| compound | symmetry | system | functional | remark | result | experiment |
|---|---|---|---|---|---|---|
| CoPt6In | Pmmm | - | BEEF-vdW | - | N(E) within ~0.4 eV of EF 0.966 states/eV per atom; max. atomic spin moment ms 2.095 Bohr magnetons | - |
| ordered Cs0.5K0.125Rb0.375CdSb0.5As0.5 | P1 | - | PBEsol | - | N(E) within ~0.4 eV of EF 0.092 states/eV per atom; alloy formation enthalpy from the P1 parent compounds CsRbCd2SbAs and CsKCd2SbAs 0.199 meV atom⁻¹ | - |
| Ag3Cu7(110) surface | P4/mmm | slab thickness = 6.0 Å | r²SCAN | - | surface energy per unit area 1.39 J/m² | - |
| Cs2LiFeCl6(110) surface | Fm-3m | slab thickness = 10.6 Å | HSE12s | not the ground state | valence band maximum below the vacuum level 7.73 eV | - |
| Ti3AlC | Pm-3m | V substituting for Ti, 1 in 24 | AM05 | - | N(E) within ~0.4 eV of EF 0.723 states/eV per atom | - |
| Mg3Y3Au2Ga(10-10) surface | P-62m | slab thickness = 13.1 Å | optB88-vdW | - | WF 3.49 eV | - |
| Ti2ZrMoC4 | R3m | - | PBEsol | - | N(E) within ~0.4 eV of EF 0.293 states/eV per atom | - |
| ordered Ga0.8Al0.2Sb(100) surface | I-4m2 | slab thickness = 6.5 Å | HSE06 | - | mean nearest-neighbour (NN) spacing 2.653 Å; slab thickness between the outermost nuclei 4.875 Å; separation of the closest pair of atoms 2.640 Å | - |
| Pd6CuIn5 | C2/m | neutral antisite Cu on the In sublattice (Cu_In) (site 1 of 3), 24-atom supercell, elemental reference states | HSE06 | doubtful: it includes the strain energy of another functional's geometry | energy of formation 0.86 eV | - |
| TiV5Sb2 | P-4m2 | - | MGGAC | - | N(E) within ~0.4 eV of EF 0.962 states/eV per atom | - |
| HfTaS2Se2 | Cm | 2D form, number of layers: 1 | optB88-vdW | doubtful | WF 5.07 eV | - |
| CaAlSiO4F | C2/c | - | SevenNet-l3i5 (machine-learned potential) | - | volume 11.1 A^3/atom | volume 10.75 Å³/atom (diffraction) |
| AgAl | Pmmn | (001) surface, 14.2 Å film | TM | doubtful: it includes the strain energy of another functional's geometry | surface energy per unit area 1.78 J/m² | - |
| Rb2AgAsS4 | P-1 | neutral Ag monovacancy (V_Ag), 32-atom supercell, elemental reference states | r2SCAN+D4+SOC | doubtful: it includes the strain energy of another functional's geometry | energy of formation 1.31 eV | - |
| Ga5NP4 | I-4 | - | PBEsol | - | electron effective mass m* 0.11 m0 | - |
| AuAgIn4 | P4/mmm | - | PBEsol | - | N(E) within ~0.2 eV of EF 0.353 states/eV per atom | - |
| BaSr3Sb2O | I4mm | (100) surface, 12.4 Å film | LDA | doubtful: it includes the strain energy of another functional's geometry | surface energy per unit area 0.83 J/m² | - |
| Cu6AsPS4Se4 | Amm2 | - | r²SCAN | - | crystallographic density Dx 5.031 g/cm^3; mean nearest-neighbour (NN) spacing 2.253 Å; unit cell dimension a 7.539 Å; length of lattice vector b 7.659 Å; length of lattice vector c 10.65 Å; average distance from As to its 4 nearest neighbors 2.332 Å | - |
| Ta2Ge | Pnma | (100) surface, 13.6 Å film | PBEsol | - | calculated electronic band gap 0.00 eV | bulk Ta2Ge (phase not stated): band gap 0 eV (a metal, no gap) |
| FeCuO | P4/nmm | 2D form, 2-layer slab | PBEsol+DMFT | not the ground state | largest long-lived d-shell local moment in the paramagnetic state 3.758 Bohr magnetons; max. d-shell μ_inst 3.804 Bohr magnetons | - |
| Co4N | Pm-3m | Cd substituting for Co (14-fold site), 12.5% Cd | HSE06 | doubtful: the cell isn't fully relaxed | N(E) within ~0.4 eV of EF 0.166 states/eV per atom; near-EF spin polarization -43.07 %; total spin magnetic moment of the cell 11.41 Bohr magnetons; max. atomic spin moment ms 2.042 Bohr magnetons | - |
| CsKSe5 | Cm | neutral Se monovacancy (V_Se) (site 2 of 3), 28-atom simulation cell | PBEsol | - | mean radial displacement of the defect's first coordination shell (positive outward) 0.157 Å; maximum atomic displacement in the host lattice 0.425 Å | - |
| ordered In0.4Ga0.6As0.6Sb0.4 | Cm | - | vdW-DF2 | doubtful: it includes the strain energy of another functional's geometry | heat of formation -0.13 eV/atom | - |
| Ge2Si3C3 | Pm | C-site Al (Al_C) (site 1 of 3), 1 out of 12 | PBEsol | - | substitution energy 1.50 eV | - |